cubic K3Sb by GGA-PBEsol => VRH shear modulus G 7.92 GPa, VRH Young's modulus 20.28 GPa, elastic constant C11 18.70 GPa, elastic constant C12 13.72 GPa, elastic constant C44 16.29 GPa
PbTe in Fm-3m, cubic, in the BaTe lattice by DFT-LDA => VRH shear modulus G 16.75 GPa, VRH Young's modulus 35.99 GPa, elastic constant C11 40.85 GPa, elastic constant C12 0.70 GPa, elastic constant C44 14.84 GPa [observed: unstrained PbTe (cubic, Fm-3m): shear modulus 22 GPa (polycrystal, 293 K); unstrained PbTe (rock salt, Fm-3m): Young's modulus 54.1 GPa (ultrasonic sound velocity)]
InN, -2.4% (0001) biaxial strain by GGA-PBEsol => VRH shear modulus G 52.28 GPa, VRH Young's modulus 140.9 GPa, elastic constant C11 230.3 GPa, elastic constant C12 127.0 GPa, elastic constant C13 101.5 GPa, elastic constant C33 264.7 GPa [observed: InN (P63mc): C11 225 GPa (film, grazing-incidence inelastic x-ray scattering), C13 108 GPa (film, grazing-incidence inelastic x-ray scattering), C33 265 GPa (film, grazing-incidence inelastic x-ray scattering); unstrained InN (P63mc): C12 104 GPa (298 K)]
AlB2-type TaB2 in P6/mmm by PET-OMAD-S (machine-learned potential) => VRH shear modulus G 181.8 GPa, VRH Young's modulus 444.9 GPa, elastic constant C11 521.3 GPa, elastic constant C12 123.1 GPa, elastic constant C13 190.3 GPa, elastic constant C33 372.4 GPa [observed: shear modulus 228 GPa (powder), Young's modulus 551 GPa]
SrMgO2 in P4/mmm by PBEsol+D3(BJ) => VRH shear modulus G 80.49 GPa, VRH Young's modulus 196.7 GPa, Poisson's ratio (Voigt–Reuss–Hill average) 0.222, polycrystalline longitudinal sound velocity 7.161 km/s, aggregate shear-wave velocity VS 4.282 km/s, Debye temperature (elastic) 590.9 K
Pt by PET-MAD-S 1.6 (machine-learned potential) => VRH shear modulus G 29.00 GPa, VRH Young's modulus 83.25 GPa, elastic constant C11 242.2 GPa, elastic constant C12 201.1 GPa, elastic constant C44 36.51 GPa, Poisson's ratio (Voigt–Reuss–Hill average) 0.435 [observed: shear modulus 63 GPa, Young's modulus 167 GPa (thin rod), C11 346.7 GPa (fcc, 298 K), C12 251 GPa (cubic, single crystal, 298 K), C44 77 GPa (fcc), Poisson's ratio 0.39 (298 K, annealed)]
delafossite AgInO2 in R-3m, rhombohedral by GGA-PBEsol => VRH shear modulus G 31.60 GPa, VRH Young's modulus 87.44 GPa, elastic constant C11 172.7 GPa, elastic constant C12 73.93 GPa, elastic constant C13 90.45 GPa
TiAl3 in Fmmm, orthorhombic by PET-OMAD-S (machine-learned potential) => VRH shear modulus G 82.62 GPa, VRH Young's modulus 194.5 GPa, elastic constant C11 186.5 GPa, elastic constant C12 79.38 GPa, elastic constant C13 42.48 GPa, elastic constant C33 202.2 GPa [observed: TiAl3 (DO_22, I4/mmm): Young's modulus 216 GPa (298 K); TiAl3 (tI8, I4/mmm): shear modulus 93 GPa (polycrystal, average of single-crystal constants)]
berndtite (SnS2) in P-3m1, trigonal, at 1.5 GPa by PBE+D3(BJ) => VRH shear modulus G 28.15 GPa, VRH Young's modulus 70.83 GPa, elastic constant C11 138.1 GPa, elastic constant C12 39.52 GPa, elastic constant C13 24.77 GPa
RuTi in Pm-3m, cubic, in the RuAl lattice by PET-MAD-S 1.6 (machine-learned potential) => VRH shear modulus G 131.8 GPa, VRH Young's modulus 337.6 GPa, elastic constant C11 528.4 GPa, elastic constant C12 120.7 GPa, elastic constant C44 97.70 GPa, Poisson's ratio (Voigt–Reuss–Hill average) 0.281
galena (PbS) in Fm-3m by DFT-LDA => VRH shear modulus G 34.44 GPa, VRH Young's modulus 87.85 GPa, elastic constant C11 160.7 GPa, elastic constant C12 17.44 GPa, elastic constant C44 20.07 GPa, maximum phonon frequency at Γ (simulation cell) 129.2 cm⁻¹ [observed: shear modulus 34.3 GPa (isotropic-solid value), Young's modulus 84 GPa (cubic, 293 K, polycrystal average from single-crystal data), C11 126.1 GPa (rock salt, 300 K), C12 29.8 GPa (galena, single crystal, 298 K), C44 23 GPa (300 K)]
Hf2TiC3 in P-3m1 by SevenNet-0 (machine-learned potential) => VRH shear modulus G 143.6 GPa, VRH Young's modulus 360.9 GPa, elastic constant C11 440.9 GPa, elastic constant C12 145.3 GPa, elastic constant C13 167.9 GPa, elastic constant C33 383.1 GPa
CaF2 in Fm-3m by PET-OMAD-S (machine-learned potential) => VRH shear modulus G 43.43 GPa, VRH Young's modulus 110.9 GPa, elastic constant C11 164.7 GPa, elastic constant C12 41.74 GPa, elastic constant C44 34.31 GPa, Poisson's ratio (Voigt–Reuss–Hill average) 0.277 [observed: shear modulus 42.6 GPa (298 K, Hill average of single-crystal elastic constants, ultrasonic), Young's modulus 110 GPa (295.5 K, Hill average of single-crystal constants), C11 164.4 GPa (cubic, single crystal, 298 K), C12 44 GPa (single crystal, 298 K, adiabatic), C44 33.7 GPa (cubic, single crystal), Poisson's ratio 0.283 (fluorite, 298 K, Hill average of single-crystal constants, pulse ultrasonic)]
GaAl2N3 in P3m1, trigonal, -3% (0001) biaxial strain by GGA-PBEsol => VRH shear modulus G 113.6 GPa, VRH Young's modulus 294.1 GPa, elastic constant C11 444.4 GPa, elastic constant C12 167.9 GPa, elastic constant C13 108.0 GPa
rock-salt RbF in Fm-3m by GGA-PBEsol => VRH shear modulus G 14.67 GPa, VRH Young's modulus 37.78 GPa, elastic constant C11 61.57 GPa, elastic constant C12 13.66 GPa, elastic constant C44 10.45 GPa [observed: shear modulus 13 GPa (rocksalt), Young's modulus 33.35 GPa (NaCl structure, polycrystal, 298 K, Voigt-Reuss-Hill average of single-crystal constants, from single-crystal elastic constants), C11 57 GPa (rock salt, single crystal), C12 12.5 GPa (rock salt, single crystal), C44 9.3 GPa (295 K)]
AlN, at 15 GPa by PET-OMAD-S (machine-learned potential) => VRH shear modulus G 115.1 GPa, VRH Young's modulus 300.2 GPa, elastic constant C11 439.0 GPa, elastic constant C12 198.1 GPa, elastic constant C13 159.0 GPa, elastic constant C33 394.9 GPa [observed: AlN (P63mc) at ambient pressure: shear modulus 137 GPa (ceramic, 298 K, hot-pressed), Young's modulus 345 GPa (bulk value); AlN (hexagonal, P63mc) at ambient pressure: C33 395 GPa (single crystal, 298 K); AlN (wurtzite, P63mc) at ambient pressure: C11 410 GPa (300 K), C12 149 GPa (298 K), C13 99 GPa (298 K)]
ScYN2 in P4/nmm, tetragonal by GGA-PBEsol => VRH shear modulus G 139.0 GPa, VRH Young's modulus 332.8 GPa, elastic constant C11 368.3 GPa, elastic constant C12 91.52 GPa, elastic constant C13 89.02 GPa, elastic constant C33 372.6 GPa
ZrSiO4 in I4_1/amd, tetragonal by PET-OMAD-S (machine-learned potential) => VRH shear modulus G 99.40 GPa, VRH Young's modulus 257.9 GPa, elastic constant C11 389.8 GPa, elastic constant C12 63.05 GPa, elastic constant C13 144.3 GPa, elastic constant C33 448.8 GPa [observed: shear modulus 109.3 GPa (single crystal, 295 K, Voigt-Reuss-Hill average of measured adiabatic elastic constants), Young's modulus 165 GPa (zircon, ceramic, 298 K), C11 423.7 GPa (zircon, single crystal, nonmetamict), C12 70.3 GPa (zircon), C13 154.2 GPa (zircon, single crystal, set ii of three), C33 490 GPa (zircon, single crystal, set iii of three)]
RbBiS2 in R-3m, rhombohedral by PET-OMAD-S (machine-learned potential) => VRH shear modulus G 23.27 GPa, VRH Young's modulus 58.36 GPa, elastic constant C11 73.42 GPa, elastic constant C12 19.16 GPa, elastic constant C13 25.68 GPa, elastic constant C33 67.90 GPa
TiNiGe half-Heusler by PET-OMAD-S (machine-learned potential) => VRH shear modulus G 82.63 GPa, VRH Young's modulus 209.2 GPa, elastic constant C11 249.9 GPa, elastic constant C12 98.46 GPa, elastic constant C44 87.61 GPa, Poisson's ratio (Voigt–Reuss–Hill average) 0.266
YLuV2O8 in I-4m2, tetragonal by GGA-PBEsol => VRH shear modulus G 52.74 GPa, VRH Young's modulus 140.8 GPa, maximum phonon frequency at Γ (simulation cell) 904.6 cm⁻¹, ΔE_mix vs. I41/amd LuVO4 and I41/amd YVO4 1.254 meV/atom, Poisson's ratio (Voigt–Reuss–Hill average) 0.335, polycrystalline longitudinal sound velocity 6.346 km/s
GaBP2 in P3m1, trigonal, +3% (0001) biaxial strain by GGA-PBEsol => VRH shear modulus G 73.72 GPa, VRH Young's modulus 174.3 GPa, elastic constant C11 178.5 GPa, elastic constant C12 36.45 GPa, elastic constant C13 31.21 GPa
HP3-SiS2, -3% (001) biaxial strain by GGA-PBEsol => VRH shear modulus G 20.50 GPa, VRH Young's modulus 49.96 GPa, elastic constant C11 56.05 GPa, elastic constant C12 -1.31 GPa, elastic constant C13 31.51 GPa
RbO3I in R3m by SevenNet-0 (machine-learned potential) => VRH shear modulus G 12.25 GPa, VRH Young's modulus 30.39 GPa, elastic constant C11 41.34 GPa, elastic constant C12 13.66 GPa, elastic constant C13 10.72 GPa, elastic constant C33 27.37 GPa
LaAgPb2 in P4/nmm, tetragonal by PET-OMAD-S (machine-learned potential) => VRH shear modulus G 19.80 GPa, VRH Young's modulus 52.65 GPa, elastic constant C11 78.57 GPa, elastic constant C12 43.18 GPa, elastic constant C13 39.20 GPa, elastic constant C33 65.53 GPa
TaNbP2 in P4/mmm, tetragonal by PET-OMAD-S (machine-learned potential) => VRH shear modulus G 56.05 GPa, VRH Young's modulus 153.0 GPa, elastic constant C11 259.9 GPa, elastic constant C12 207.6 GPa, elastic constant C13 95.24 GPa, elastic constant C33 380.8 GPa
TaW2 in I4/mmm, tetragonal by EAM (force field) => VRH shear modulus G 120.5 GPa, VRH Young's modulus 313.6 GPa, elastic constant C11 402.4 GPa, elastic constant C12 192.7 GPa, elastic constant C13 193.2 GPa, elastic constant C33 400.8 GPa
Ag in Fm-3m by GGA-PBEsol => VRH shear modulus G 35.22 GPa, VRH Young's modulus 96.08 GPa, elastic constant C11 142.3 GPa, elastic constant C12 105.6 GPa, elastic constant C44 54.40 GPa, maximum phonon frequency at Γ (simulation cell) 174.6 cm⁻¹ [observed: shear modulus 30.3 GPa (293 K, isotropic aggregate), Young's modulus 79 GPa (polycrystal, 291 K, worked, static or longitudinal vibrations), C11 124 GPa (fcc, 298 K), C12 93.67 GPa (300 K, adiabatic), C44 46.1 GPa (fcc, 298 K)]
Ta4As3P in C2, monoclinic by PET-OMAD-S (machine-learned potential) => VRH shear modulus G 95.11 GPa, VRH Young's modulus 243.7 GPa, maximum phonon frequency at Γ (simulation cell) 364.3 cm⁻¹, ΔE_mix vs. I41md TaP and I41md TaAs 9.186 meV/atom, Poisson's ratio (Voigt–Reuss–Hill average) 0.281, polycrystalline longitudinal sound velocity 5.063 km/s
ZnCS3 in R-3c, rhombohedral by MACE-MPA-0 (machine-learned potential) => VRH shear modulus G 17.45 GPa, VRH Young's modulus 47.75 GPa, elastic constant C11 100.3 GPa, elastic constant C12 61.02 GPa, elastic constant C13 41.62 GPa, elastic constant C33 71.52 GPa
wurtzite ZnSe in P6_3mc, hexagonal by GGA-PBEsol => VRH shear modulus G 27.96 GPa, VRH Young's modulus 73.40 GPa, elastic constant C11 104.9 GPa, elastic constant C12 50.29 GPa, elastic constant C13 38.29 GPa [observed: ZnSe (F-43m): shear modulus 29.1 GPa, Young's modulus 69 GPa]
InP by GGA-PBE => VRH shear modulus G 31.43 GPa, VRH Young's modulus 80.22 GPa, elastic constant C11 87.16 GPa, elastic constant C12 46.01 GPa, elastic constant C44 41.75 GPa, Poisson's ratio (Voigt–Reuss–Hill average) 0.276 [observed: shear modulus 36.5 GPa (zincblende, isotropic polycrystal average), Young's modulus 95 GPa (polycrystal), C11 102.2 GPa (zinc blende, 300 K), C12 56.1 GPa (zincblende, 300 K), C44 46 GPa, Poisson's ratio 0.292 (isotropic average of measured elastic constants)]